DFT results

Li₂FeO₃ (C2/m) was studied in PBEsol, where its volume per atom equals 8.0 Å³/atom. Ca2NH (P-3m1) (on the lattice of Ca2NF) was studied in HSE06, where its calculated VBM–CBM gap equals 2.65 eV. Within PW91, B2 NaCl (Pm-3m) is found to have a CBM effective mass of 0.36 m₀. WSiO₄ (F4̄3m) (at 1.5 GPa) was studied in r2SCAN, where its N(E) within ~0.2 eV of EF equals 0.850 states/eV per atom. Mn3NiN (P-4m2) was studied in MACE-MPA-0 (machine-learned potential) (remark: doubtful), where its formation energy per atom equals -0.23 eV/atom. MgLu₂Ga (Fm3̄m) (on the lattice of MgLu2Al) was studied in PBEsol, where its elastic stiffness coefficient c44 equals 59.53 GPa and its Hill-averaged Poisson ratio equals 0.263. zinc blende ZnO (+3% biaxial strain in the (111) plane, other dimensions held) was studied in LDA, where its CBM effective mass equals 0.10 m₀. Experiment gives unstrained ZnO (P63mc) an electron mass of 0.24 mₑ. SnGeSb8Te14 (P2/m) was studied in LDA, where its volume per atom equals 30.6 Å³/atom.